r2SCAN+rVV10 gives BrPbSbSr [R3m] an onset of the high-absorption region (α ≥ 10/μm) of 1.905 eV, a reflectance (589 nm) of 32.82 %, a RI at 589 nm of 3.547, a k at 589 nm of 0.667, a RI at 193 nm of 0.912 and a k at 193 nm of 1.256.

GGA-PBEsol gives Al3CoNb2 [Cmmm] a D(E) averaged from about 0.2 eV below to about 0.2 eV above EF of 0.668 states/eV per atom, a spin polarization ratio near the Fermi energy of -24.42 %, a maximum local spin moment of 0.542 Bohr magnetons, a magnetocrystalline anisotropy energy E_MCA (positive favors an easy axis) of 0.013 meV atom⁻¹, a magneto-crystalline anisotropy energy (MAE) per volume (positive values favour an easy axis) of 0.139 MJ/m³ and a M_orb for the most magnetic atomic species of 0.040 Bohr magnetons.

rVV10 predicts that C13H6S12 [P-1] has an enthalpy of formation of 0.13 eV atom⁻¹.

HSE06+D3(BJ) gives Se4TiZr [P2/m] (-2% biaxial strain in the (001) plane) a volume of 21.3 Å³/atom. Experiment gives unstrained Se4TiZr (P2/m) a volume of 23.13 Å³/atom (diffraction).

v2-sregTM gives BiNa2S2ScSe2 [P2/m] (+1.5% biaxial strain in the (001) plane) a direction-averaged hole mass mh (harmonic mean) of 0.436 m0 and a 50th-percentile optical transition energy of 4.316 eV.

HSE12s+SOC gives InRu2Y3 [P4/mmm] a volume of 21.8 Å³/atom.

GGA-PBEsol gives La2PdPtAl2N2 [P21/m] an enthalpy of formation of -1.20 eV atom⁻¹.

HSE06+D3 gives C8H10O4 [P2_1] a calculated minimum direct band gap of 6.704 eV.

r²SCAN gives Hf2MoO10W [Pm] (+1% biaxial strain in the (001) plane) (remark: doubtful) a direction-averaged hole mass mh (harmonic mean) of 2.865 m0.

r²SCAN gives NiSi2Ti [Cmcm] a D(E) averaged from about 0.2 eV below to about 0.2 eV above EF of 0.257 states/eV per atom, a G_VRH of 80.75 GPa, an isotropic Young's modulus in the Voigt–Reuss–Hill (VRH) scheme of 207.1 GPa, a Hill-averaged Poisson ratio of 0.283, a longitudinal sound speed in the polycrystalline material of 7.308 km/s and a polycrystalline shear wave velocity of 4.022 km/s.

PBEsol+D3 predicts that GeSi3Sr2Zn4 [P-4m2] (+1% biaxial strain in the (001) plane) has a D(E) averaged from about 0.2 eV below to about 0.2 eV above EF of 0.218 states/eV per atom.

r²SCAN predicts that V2Pt6B [Fm-3m] has an enthalpy of formation of -0.40 eV atom⁻¹.

rVV10 gives C10H8ClN3 [P-1] a direction-averaged hole mass mh (harmonic mean) of 3.789 m0.

HSEsol gives C3NbTa3W2 [P3m1] (P3m1 order with 0% unlike pairs) a calculated band gap of 0.00 eV.

r2SCAN+rVV10 predicts that Cu4PdPtZn6 [I4/mmm] has a calculated band gap of 0.00 eV.

PBEsol+SOC predicts that FePt2Co [Pmmm] has a net magnetic moment μ of 1.36 μ_B/atom.

r²SCAN predicts that Hf5NbCo4 [P4/mmm] has a net magnetic moment μ of 0.37 μ_B/atom.

r2SCAN+rVV10 gives Hf3Ir2Ru4Ti3 [P4/mmm] a D(E) averaged from about 0.4 eV below to about 0.4 eV above EF of 0.656 states/eV per atom.

LDA predicts that Ni7Ta [P-6m2] has an enthalpy of formation of -0.17 eV atom⁻¹.

GGA-PBEsol gives Y3Co4As4 [Immm] an enthalpy of formation of -0.89 eV atom⁻¹.

r²SCAN gives IrNb3 [Pm-3n] (+2.4% biaxial strain in the (111) plane) a volume of 17.5 Å³/atom. Measurements on unstrained IrNb3 (Pm-3n) find a volume of 16.92 Å³/atom (diffraction).

PBEsol+DMFT predicts that FeCo3Pd3 [Cm] has a maximum long-time d-shell magnetic moment in the paramagnetic phase of 2.630 Bohr magnetons and a max. instantaneous d moment of 2.840 Bohr magnetons.

rVV10 gives CuFe7 [Fm-3m] a D(E) averaged from about 0.2 eV below to about 0.2 eV above EF of 1.304 states/eV per atom, a spin polarization ratio near the Fermi energy of -29.31 % and a maximum local spin moment of 2.473 Bohr magnetons.

r²SCAN predicts that Al2AsGa3NP3 [C222_1] (+1.5% biaxial strain in the (001) plane, other dimensions held) has a mean nearest-neighbor separation of 2.192 Å, a distance from arsenic to the closest atom in its first coordination shell of 2.466 Å and a maximum first-shell bond length around arsenic of 2.488 Å.